Calculated properties

AlGaZn2 in C2/m, at 12 GPa; DFT-r2SCAN; longest Al–X distance (X = first-shell neighbor): 2.708 angstrom; volume change: -10.51 %
NbTi2Si2 in P4/mbm, +1.5% uniaxial strain along [110]; DFT-PBEsol; softest optical mode frequency at q = 0 (negative if unstable): 119.0 cm-1
CrSeTe in P3m1; rVV10+SOC; calculated energy gap: 0.0 eV
NaH3N3C3O3Cl in R3m, -0.75% biaxial strain in the (0001) plane; r2SCAN+D4; atomic volume: 13 Å^3/atom
TiCuAl4 in P3m1; EAM (force field); softest optical mode frequency at q = 0 (negative if unstable): 57.35 cm-1
FeC2N2Se2 in C2/m; DFT-HSE06 (remark: not the ground state); magnetic moment: 0.6 μB/atom
AlPSnS in P3m1; vdW-DF3-opt1; softest optical mode frequency at q = 0 (negative if unstable): 68.50 cm-1
Ti3TaIn2 in P4/mmm, at 2.5 GPa; MACE-MPA-0 (machine-learned potential); softest optical mode frequency at q = 0 (negative if unstable): 84.83 cm-1
Ga2B4As3Sb3 in P3m1, +1% biaxial strain in the (0001) plane; DFT-PBEsol; softest optical mode frequency at q = 0 (negative if unstable): 47.22 cm-1
Sr3Ra3S2O4 in P-1; DFT-HSE06; calculated energy gap: 3.3 eV
Cu4PtNb in F-43m; r2SCAN-L; ΔH_f: -0.2 eV atom⁻¹
AlZn2AgO4 in I-42m; PBEsol on HSE06 bands+SOC; directionally averaged electron mobility at 300 K: 153.9 cm²/Vs; electron mobility in the ab plane at 300 K: 160.7 cm²/Vs; electron mobility along the c axis at 300 K: 140.3 cm²/Vs
GaYN2 in R3m; DFT-r2SCAN; softest optical mode frequency at q = 0 (negative if unstable): 13.53 cm-1
Cu3Te2 in R32, on the lattice of Pd3Te2; DFT-r2SCAN; average nearest-neighbor distance ⟨d_NN⟩: 2.699 angstrom; mean Cu-site bond distance (CN = 8): 2.779 angstrom
AlGaCu2Te4 in I-4; DFT-HSE06; calculated energy gap: 1.6 eV; vs measured: AlGaCu2Te4 (alloy, I-42d): band gap = 1.65 eV (film, optical absorption)
Zn3CuCa2 in R-3m; DFT-r2SCAN; volumetric mass density: 4.967 g/cm3; average nearest-neighbor distance ⟨d_NN⟩: 2.869 angstrom; a-axis lattice constant: 5.420 angstrom; lattice parameter c: 13.40 angstrom; mean Cu-site bond distance (CN = 6): 2.726 angstrom
VPtTe4 in P-3m1; BEEF-vdW (remark: without LO-TO splitting); highest phonon wavenumber at q = 0 (without LO–TO splitting): 210 cm-1
NiAl in P3m1; DFT-HSE06 (remark: doubtful: it includes the strain energy of another functional's geometry); ΔH_f: -0.3 eV atom⁻¹; vs measured: NiAl (Pm-3m): formation enthalpy = -0.623 eV per atom (give or take 0.041, by oxide melt solution calorimetry)
InAgAuPd in P42/mmc; SevenNet-0 (machine-learned potential); elastic modulus C44: 19.73 GPa; ν_H: 0.433; longitudinal wave velocity of the polycrystalline aggregate: 3.342 km s⁻¹; transverse sound velocity v_t of the polycrystalline aggregate: 1.147 km s⁻¹; θ_D from elastic constants: 148.2 K
Pb2SeTe in R-3m, +3% biaxial strain in the (0001) plane, other dimensions held; DFT-PBEsol (remark: without LO-TO splitting); highest phonon wavenumber at q = 0 (without LO–TO splitting): 126 cm-1
Ru2RhAl3 in Cmmm; DFT-r2SCAN; softest optical mode frequency at q = 0 (negative if unstable): 132.4 cm-1
Al3GaHf2 in R-3m; DFT-HSE06; ΔH_f: -0.5 eV atom⁻¹
AuPt6Sb in Fm-3m; AM05+SOC; density of electronic states g(E) within roughly 0.2 eV on either side of the Fermi level: 0.862 states/eV per atom
In2RhPd in P4/mmm; DFT-PBEsol; softest optical mode frequency at q = 0 (negative if unstable): 92.47 cm-1; phonon-limited in-plane resistivity ρ_ab at 300 K: 17.62 uOhm cm; ρ_ph(300 K) along c: 11.59 uOhm cm; electron-phonon interaction constant lambda: 0.536; electronic mean free path ℓ at 300 K: 10.99 nm
InPd3Mg2 in R-3m; HSEsol; atomic volume: 18 Å^3/atom
HfRbCsCl2I4 in Cm; DFT-PBEsol; mean clamped-ion dielectric constant: 3.989; static refractive index n(0) averaged over directions: 1.997
Al5As2Sb3 in R3m, on the lattice of Ga5As2Sb3; MACE-MPA-0 (machine-learned potential) (remark: without LO-TO splitting); highest phonon wavenumber at q = 0 (without LO–TO splitting): 321 cm-1
Ti2N2Se in P-3m1; vdW-DF2; calculated energy gap: 0.0 eV
SrAcInO4 in I4mm; r2SCAN+D4; mean clamped-ion dielectric constant: 4.038; static refractive index n(0) averaged over directions: 2.010; extraordinary minus ordinary refractive index: 0.035
AlSnMn in P42/mmc; DFT-HSE06 (remark: doubtful); bulk modulus K: 48 GPa
SnGe5 in P3m1; DFT-HSE06; density of electronic states g(E) within roughly 0.2 eV on either side of the Fermi level: 0.015 states/eV per atom
CoLi3O4 in Cmmm, on the lattice of Li3IrO4; DFT-r2SCAN (remark: without LO-TO splitting); highest phonon wavenumber at q = 0 (without LO–TO splitting): 684 cm-1